Simulation summary

We ran GGA-PBE on AlInB4N6 in Cm and found that its ΔEf is -0.8 eV per atom. We ran PET-OMAD-S (machine-learned potential) on rhombohedral Sn3Si4 in R3m and found that its G_VRH is 21.44 GPa, its polycrystalline Young's modulus (Hill) is 57.29 GPa, its single-crystal elastic constant C11 is 87.98 GPa, its single-crystal elastic constant C12 is 37.94 GPa, its single-crystal elastic constant C13 is 41.26 GPa and its single-crystal elastic constant C33 is 111.7 GPa. We ran DFT-LDA on the (100) tetragonal TiWO4 surface in I-4m2 (film thickness 3.9 Å) and found that its average nearest-neighbor distance is 1.848 Å, its slab thickness d between the centres of the outermost atoms is 2.910 Å and its min. internuclear distance is 1.776 Å. When thortveitite (Sc2Si2O7) in C2/m is calculated with GW (G0W0@PBEsol), the calculated band gap is 7.3 eV. We ran GGA-PBEsol on the (010) surface of NiCu3 in C2/m (7.5 Å film) and found that its vacuum work function is 4.5 eV. When a neutral Ti antisite on the Hf site in trigonal Ti2HfN3 in P-3m1 (24 atoms/cell) is calculated with GGA-PBE, the density of states within about 0.4 eV of the Fermi energy is 0.402 states/eV per atom. We ran GGA-PBEsol on cubic SiO2 in Fd-3m and found that its volume is 17 Å³ per atom. Experiment gives it a volume of 15.04 Å³/atom (diffraction). When a nanosheet of Sb3InGa2Se6Te3 is calculated with SevenNet-l3i5+D3(BJ) (machine-learned potential), the ΔEf is -0.3 eV per atom.